Q: What does DFT (r2SCAN) give for In substituting for Sn (site 1 of 2) in a sheet of tantalum tin selenide TaSn3Se8 (on 1 of 6 sublattice sites)?
A: The electronic density of states near the Fermi level (within about 0.4 eV) is 0.164 states/eV per atom.

Task: estimate the PW91 result for the (100) surface of In2AlP3 [I-4m2] (8.1 Å film).
Answer: ionization potential (IP) 5.22 eV

Q: What does hybrid DFT (HSE06) give for Br substituting for Te (site 1 of 3) in VMoSeTe3 [P3m1] (on 1 of 12 sublattice sites)?
A: The net μ_spin per cell is 5.045 μB and the largest single-site spin moment (m_max) is 1.567 μB.

Task: estimate the DFT (PBEsol) result for C substituting for N (next to 5 Sc and 1 Y) in yttrium scandium indium nitride Y2Sc2InN5 [I4/mmm] (20% C doping).
Answer: calculated occupied-unoccupied gap 0.000 eV

Task: estimate the LAK result for a 2D slab of Hf2SeSTe2 (remark: doubtful).
Answer: ionization potential (IP) 4.68 eV

Task: estimate the PET-MAD-S 1.6 (machine-learned potential) result for TiZrGeSi3 [C2].
Answer: heat of formation -0.46 eV/atom

Measurements on Hf0.5Zr0.5O2 (alloy, mixed orthorhombic/tetragonal) find a static permittivity of 36 (298 K, 10 nm ALD film, oxygen-rich (10 s ozone dose), 1 kHz, zero bias, small-signal capacitance).
Q: What does DFT (PBEsol) give for ordered Hf0.5Zr0.5O2 [P2_1]?
A: The total (electronic + ionic) dielectric constant is 18.9.

Task: estimate the DFT (PBEsol) result for the (001) surface plane of MnAu2 intermetallic [I4/mmm] (4.3 Å slab).
Answer: electronic density of states near the Fermi level (within about 0.2 eV) 0.411 states/eV per atom, DOS spin polarization near E_F -22.34 % and largest single-site spin moment (m_max) 4.088 μB

Q: What does CHGNet 0.3.0 (machine-learned potential) give for the (010) surface plane of WMo2 intermetallic [Fmmm] (4.4 Å slab)?
A: The γ_surf is 2.03 J/m^2.

Task: estimate the DFT-LDA result for vanadium substituting for W (site 2 of 4) in ordered WS1.5Se0.5 [P3m1] (25% V doping) (remark: doubtful: the moment doesn't fit the electron count, so bands are partly filled on this k-mesh).
Answer: calculated width of the largest electronic gap close to E_F 0.248 eV and calculated occupied-unoccupied gap 0.000 eV

Q: What does DFT (r2SCAN) give for the (010) surface plane of palladium phosphide Pd3P [Pnma] (3.7 Å slab)?
A: The γ_surf is 1.43 J/m^2.

Q: What does MACE-MPA-0+D3(BJ) (machine-learned potential) give for the magnesium cadmium zinc oxide Mg2CdZnO4 [R3m]?
A: The elastic constant C44 is 68.19 GPa, the Hill-averaged Poisson ratio is 0.293, the polycrystalline longitudinal elastic wave velocity v_l is 6.756 km/s, the shear sound speed (polycrystalline) is 3.653 km/s and the θ_D^el is 555.3 K.

Q: What does SCAN give for the (100) surface of BaH2 [Pnma] (16.6 Å film)?
A: The CBM depth below vacuum is 1.77 eV.

Q: What does DFT (r2SCAN) give for Ga2NP [R3m]?
A: The V/N is 15.7 Å3/atom.

Q: What does PBE+D3(BJ) give for the (100) surface plane of potassium silver telluride KAgTe [P4/nmm] (11.8 Å slab)?
A: The ionization potential (IP) is 3.27 eV.

Q: What does DFT (PBE) give for TiCrCo4 intermetallic [F-43m]?
A: The a-axis length is 6.616 Å.

Task: estimate the DFT (PBEsol) result for the (100) surface plane of RuPt intermetallic [Pmn2_1] (5.4 Å slab).
Answer: work function φ 5.01 eV

Task: estimate the DFT (PBE) result for the (110) surface plane of CoPt2Ni intermetallic [Pmmm] (8.6 Å slab).
Answer: work function φ 5.27 eV

Experimentally, CdS (P63mc) has an electron affinity of 4.8 eV (single crystal, photoemission).
Task: estimate the vdW-DF2 result for the rock-salt cadmium monosulfide(001) surface (10.8 Å slab).
Answer: CBM depth below vacuum 5.16 eV

Q: What does r²SCAN+rVV10 give for the (0001) surface of Nb3Te4 [P63/m] (9.0 Å film) (remark: doubtful: it includes the strain energy of another functional's geometry)?
A: The γ_surf is 1.07 J/m^2.

Task: estimate the DFT (PBEsol) result for MoPt2-type Pt2V.
Answer: electronic density of states near the Fermi level (within about 0.2 eV) 0.712 states/eV per atom and Fermi velocity averaged over the Fermi surface 4.500 10⁵ m/s

Task: estimate the DFT (PBEsol) result for the yttrium nickel borocarbide(100) surface [I4/mmm] (5.3 Å slab).
Answer: mean distance to the closest neighbouring atom 1.819 Å, distance between the top and bottom atomic planes of the slab 3.707 Å and minimum atomic pair distance r_min 1.451 Å

Q: What does DFT (r2SCAN) give for the (11-20) surface of TlYS2 [R-3m] (4.0 Å film)?
A: The ionization potential (IP) is 5.70 eV.

Q: What does DFT (PBE) give for the molybdenum ruthenium nitride MoRuN2 [Pnnm]?
A: The electronic density of states near the Fermi level (within about 0.2 eV) is 0.776 states/eV per atom.

Q: What does DFT (PBEsol) give for the (100) surface of MnRuP2 [Pmn21] (7.4 Å film) (remark: doubtful)?
A: The mean distance to the closest neighbouring atom is 2.240 Å, the distance between the top and bottom atomic planes of the slab is 6.041 Å and the minimum atomic pair distance r_min is 2.134 Å.

Task: estimate the PET-OMat-S+D3(BJ) (machine-learned potential) result for a neutral P vacancy in CuInPI [I212121] (32-atom cell, from the pure elements).
Answer: E_form 1.06 eV

Q: What does DFT (PBE) give for a neutral vacancy on the Zr sublattice in Ruddlesden–Popper Zr2Ba3O7 (supercell of 24 atoms)?
A: The net μ_spin per cell is 4 μB and the largest single-site spin moment (m_max) is 0.742 μB.

Q: What does PBE+D3(BJ) give for Pb substituting for In (site 2 of 3) in ordered In0.75Ga0.25Te [P3m1] (on 1 of 12 sublattice sites) (remark: doubtful: the moment doesn't fit the electron count, so bands are partly filled on this k-mesh)?
A: The net μ_spin per cell is 0.557 μB and the largest single-site spin moment (m_max) is 0.075 μB.

Experimentally, YAl2Ge2 (P-3m1) has a volume of 20.52 Å³/atom (diffraction).
Task: estimate the DFT (PBEsol) result for YAl2Ge2 [P-3m1].
Answer: V/N 20.4 Å3/atom

In the lab, ZnS (phase not stated) shows an ionisation energy of 7.5 eV.
Q: What does HSE06@PBE give for the (11-20) surface of wurtzite ZnS [P63mc] (3.8 Å film)?
A: The ionization potential (IP) is 7.15 eV.

Q: What does PET-OMat-S (machine-learned potential) give for the Pt2SSeTe2(11-20) surface [P3m1] (5.8 Å slab)?
A: The γ_surf is 0.67 J/m^2.

Q: What does DFT (PBEsol) give for a neutral vacancy on the O sublattice in red copper oxide [Pn-3m] (supercell size: 24 atoms, chemical potential limit: O-rich)?
A: The E_form is 2.08 eV.